Calculated properties

When Cd1 Hg3 S1 Se1 Te2 [Cm, No. 8] is calculated with Stillinger-Weber (force field), the average volume per atom is 29.9 Å³ per atom.
We ran EAM (force field) on Au [Fm-3m] and found that its average volume per atom is 16.8 Å³ per atom. In the lab, Au (Fm-3m) shows a volume of 16.88 Å³/atom (293 K, diffraction).
We ran PBE+D3(BJ) on ordered WSe<sub>1.5</sub>S<sub>0.5</sub> [Cm] and found that its average volume per atom is 19.3 Å³ per atom.
When InMo [Pm-3m] is calculated with PBEsol, the average volume per atom is 17.4 Å³ per atom.